{"compound": "h-BN", "space_group": "P63/mmc", "system": "+1.5% uniaxial strain along [0001], other dimensions held", "method": "rev-vdW-DF2", "remark": "doubtful", "hole mass (harmonic mean over directions) [m_e]": 1.150}
{"compound": "Ba3Ca", "space_group": "Pm-3m", "method": "PET-OMAD-S (machine-learned potential)", "formation energy [eV/atom]": 0.01}
{"compound": "In3AsSb2", "space_group": "P3m1", "method": "GGA-PBEsol", "remark": "doubtful", "density of states within about 0.2 eV of the Fermi level [states/eV per atom]": 0.040}
{"compound": "hexagonal GeSb2Te4", "space_group": "R-3m", "method": "GGA-PBEsol", "remark": "doubtful", "density of states within about 0.2 eV of the Fermi level [states/eV per atom]": 0.309}
{"compound": "4H-zinc sulphide", "observed": "ZnS (zinc blende, F-43m): formation enthalpy = -49.2 kcal/mol (298 K)", "method": "PET-MAD-S 1.6 (machine-learned potential)", "formation energy [eV/atom]": -1.02}
{"compound": "Ti2ZrBa3O9", "space_group": "No. 123", "system": "biaxially strained by -0.5% in the (001) plane", "method": "rigid-ion Morse (force field)", "energy relative to the unstrained cell [meV/atom]": 0.634, "mean in-plane stress, positive in tension [GPa]": -1.513}
{"compound": "HfZr3C3N", "space_group": "R3m", "system": "+2.4% biaxial strain in the (0001) plane, other dimensions held", "method": "rev-vdW-DF2", "calculated band gap [eV]": 0.00}
{"compound": "Ta3Ti2C5", "space_group": "C2/m", "system": "+0.75% uniaxial strain along [010]", "method": "MACE-MPA-0 (machine-learned potential)", "energy relative to the unstrained cell [meV/atom]": 1.180, "uniaxial stress, positive in tension [GPa]": 4.637}
{"compound": "AgLiCl2", "space_group": "No. 166", "method": "GGA-PBEsol", "density [g/cm³]": 4.182, "mean distance to the nearest neighbour [Å]": 2.607, "lattice constant a [Å]": 3.719, "lattice constant c [Å]": 18.48, "mean distance from the Cl site to its 3 nearest neighbours [Å]": 2.569}
{"compound": "Ge2Pb3C3Sn2", "space_group": "No. 156", "method": "rev-vdW-DF2", "density of states within about 0.2 eV of the Fermi level [states/eV per atom]": 0.230}
{"compound": "Cs2NaAlCl6", "space_group": "Fm-3m", "system": "-1% biaxial strain in the (001) plane", "method": "GGA-PBEsol", "volume [Å³/atom]": 26.2}
{"compound": "In2Sc5N7", "space_group": "No. 166", "method": "MACE-MPA-0 (machine-learned potential)", "remark": "without LO-TO splitting", "highest zone-center phonon [cm-1]": 589}
{"compound": "Cs2ZrCl3Br3", "space_group": "R3m", "system": "at 3 GPa", "method": "MACE-MPA-0 (machine-learned potential)", "volume [Å³/atom]": 31.0}
{"compound": "rocksalt vanadium monocarbide", "observed": "volume = 9.14 Å³/atom (diffraction)", "method": "vdW-DF-cx", "volume [Å³/atom]": 8.8}
{"compound": "Al2LuYO6", "space_group": "No. 121", "method": "PBE0@PBE", "calculated band gap [eV]": 6.39}
{"compound": "fcc calcium", "observed": "volume = 43.63 Å³/atom (299 K, diffraction)", "method": "DFT-LDA", "volume [Å³/atom]": 37.6}
{"compound": "Al3Ga3WO12", "space_group": "R3", "method": "GGA-PBE", "volume [Å³/atom]": 9.8}
{"compound": "V3RbF10", "space_group": "No. 51", "method": "PBE+U", "largest spin moment on one atom [μB]": 1.900}
{"compound": "Al2PAs", "space_group": "No. 160", "system": "biaxially strained by -2.4% in the (0001) plane", "method": "DFT-LDA", "volume [Å³/atom]": 20.5}
{"compound": "HgPd5", "space_group": "No. 156", "system": "biaxially strained by +1% in the (11-20) plane", "method": "GGA-PBE", "strain normal to the (11-20) plane [%]": -1.257}
{"compound": "MgCd2Mn3Te6", "space_group": "P4/mmm", "system": "at 3 GPa", "method": "GGA-PBEsol", "lattice constant a [Å]": 4.039, "lattice constant c [Å]": 17.29, "density [g/cm³]": 6.944, "mean distance to the nearest neighbour [Å]": 2.845, "shortest distance from Cd to its first shell of neighbours [Å]": 2.856, "longest distance from Cd to its first shell of neighbours [Å]": 2.935}
{"compound": "TiAlCo6", "space_group": "P4/mmm", "method": "GGA-PBE", "formation energy [eV/atom]": -0.23}
{"compound": "Al2GaIn4P7", "space_group": "No. 160", "system": "-1% uniaxial strain parallel to [0001]", "method": "GGA-PBEsol", "calculated smallest direct gap [eV]": 0.839}
{"compound": "zinc-blende GaSb", "space_group": "F-43m", "system": "+2.4% biaxial strain in the (110) plane, other dimensions held", "method": "MACE-MPA-0+D3(BJ) (machine-learned potential)", "lowest optical phonon at the zone centre (negative if imaginary) [cm⁻¹]": 194.9}